Simulation summary

formula  space group  system  functional  remark  result  lab value
Ta contact to InP(100)  -  -  r2SCAN  -  areal energy density of the interface -0.629 J m-2  -
R-3c PrAlO3(10-14) grown on Pnma LaGaO3(001)  -  -  r2SCAN+rVV10  -  interface separation energy 3.35 J m-2; minimum distance across the interface d_min 1.89 Å; interfacial dipole -0.00272 eV  -
ZrTi2W2AlC4  P63/mmc  -  r2SCAN  -  crystal density 8.78 g/cm3; E_coh per atom 7.11 eV atom⁻¹; density of states at the Fermi level 0.34 per eV per atom  -
Ba3TiO5  I4/mcm  -  HSE06  -  theoretical bandgap energy 4.17 eV  -
Fm-3m Co2MnSi(110) grown on Fd-3m Mg2GeO4(110)  -  -  r2SCAN+rVV10  -  minimum distance across the interface d_min 1.84 Å; interfacial dipole -0.782 eV  -
GaAsSb (Sb fraction 0.6875)/AlAs heterostructure on In0.24Ga0.76As(001)  -  -  HSE06 + spin-orbit coupling  -  conduction band lineup (AlAs measured from GaAs0.3125Sb0.6875) -0.161 eV; valence band lineup (GaAs0.3125Sb0.6875 measured from AlAs) 1.28 eV; theoretical band gap of GaAs0.3125Sb0.6875 0.729 eV; theoretical band gap of AlAs 1.85 eV  -
ZrTe  I41md  (001) surface  r2SCAN  -  surface formation energy 1.24 J m-2  -
Ni  Fm-3m  no spin  r2SCAN  -  cell volume per atom 10.4 A^3/atom  Ni (Fm-3m): volume 10.94 Å³/atom (diffraction)
P-3m1 MgCl2(0001)/Ibam SiS2(100) heterointerface  -  -  r2SCAN+rVV10 with HSE06 band edges  -  valence band lineup (MgCl2 measured from SiS2) -2.03 eV; conduction band lineup (MgCl2 measured from SiS2) 1.09 eV  -
Fm-3m TiN(100) on Cmcm NbB(010), fit 3  -  -  r2SCAN+rVV10  -  interface separation energy 2.68 J m-2; minimum distance across the interface d_min 2.25 Å; contact potential difference Φ(TiN) − Φ(NbB) -1.24 eV  -
Fd-3m MgAl2O4(110) grown on R-3m RbLaO2(10-14)  -  -  r2SCAN+rVV10  -  interface separation energy 1.20 J m-2; minimum distance across the interface d_min 1.82 Å; interfacial dipole 2.25 eV  -
Fm-3m Xe(100) grown on Fm-3m CsF(100)  -  -  r2SCAN+rVV10  -  interface separation energy 0.139 J m-2; minimum distance across the interface d_min 3.84 Å; interfacial dipole 0.119 eV  -
PbTiO3/K0.5Na0.5SbO3 heterostructure on KTaO3(001)  -  -  a dielectric-dependent hybrid + spin-orbit coupling  -  valence band lineup (PbTiO3 measured from K0.5Na0.5SbO3) 1.62 eV; theoretical band gap of PbTiO3 2.37 eV; theoretical band gap of K0.5Na0.5SbO3 1.95 eV  -
P-3m1 CaI2(0001) on R-3m Bi2GeTe4(0001)  -  -  r2SCAN+rVV10 with HSE06 band edges  -  valence band lineup (CaI2 measured from Bi2GeTe4) -1.67 eV; conduction band lineup (CaI2 measured from Bi2GeTe4) 2.27 eV  -
bilayer with In2Se3-oct on top of SnS2  -  -  r2SCAN+rVV10  -  interlayer binding energy 12.2 meV Å⁻²; interlayer distance d 3.46 Å; interfacial dipole 0.0341 eV  -
Fm-3m NaBr(110)/I4/mmm Bi2O2Se(103) heterointerface  -  -  r2SCAN+rVV10 with HSE06 band edges  -  valence band lineup (NaBr measured from Bi2O2Se) -1.27 eV; conduction band lineup (NaBr measured from Bi2O2Se) 3.12 eV  -
Zr3NbN  Pm-3m  -  r2SCAN  -  bulk elastic modulus 157 GPa  -
Fm-3m VN(100)/Fd-3m MgAl2O4(100) interface  -  -  r2SCAN+rVV10 with HSE06 band edges  this method failed a lab check: a barrier's change between two metals on one substrate  n-type Schottky barrier height 3.22 eV; p-type Schottky barrier height 4.05 eV  -
Cmcm CrB(010) on F-43m ZnSe(110)  -  -  r2SCAN+rVV10  this method failed a lab check: work of separation  interface separation energy 1.90 J m-2  -
In0.5625Ga0.4375As0.0625Sb0.9375/In0.375Al0.625As0.625Sb0.375 heterostructure on In0.125Al0.875Sb(001)  -  -  HSE06 + spin-orbit coupling  -  conduction band lineup (In0.375Al0.625As0.625Sb0.375 measured from In0.5625Ga0.4375As0.0625Sb0.9375) 0.228 eV; valence band lineup (In0.5625Ga0.4375As0.0625Sb0.9375 measured from In0.375Al0.625As0.625Sb0.375) 0.523 eV; theoretical band gap of In0.5625Ga0.4375As0.0625Sb0.9375 0.190 eV; theoretical band gap of In0.375Al0.625As0.625Sb0.375 0.940 eV  -
Ta3N  C2/m  -  r2SCAN  -  cell volume per atom 14.8 A^3/atom  -
P-3c1 Mg4Nb2O9(0001) grown on P63/mmc BN(0001)  -  -  r2SCAN+rVV10  -  interface separation energy 0.541 J m-2; minimum distance across the interface d_min 2.43 Å; interfacial dipole 0.528 eV  -
P-4m2 InGaSb2(100) [zincblende (110)] on Pn-3m SiC2N4(100)  -  -  r2SCAN+rVV10  -  minimum distance across the interface d_min 1.88 Å  -
Fm-3m Ag(100) grown on P-6m2 TaN(10-10)  -  -  r2SCAN+rVV10  -  interface separation energy 1.77 J m-2; minimum distance across the interface d_min 2.28 Å; contact potential difference Φ(Ag) − Φ(TaN) -1.19 eV  -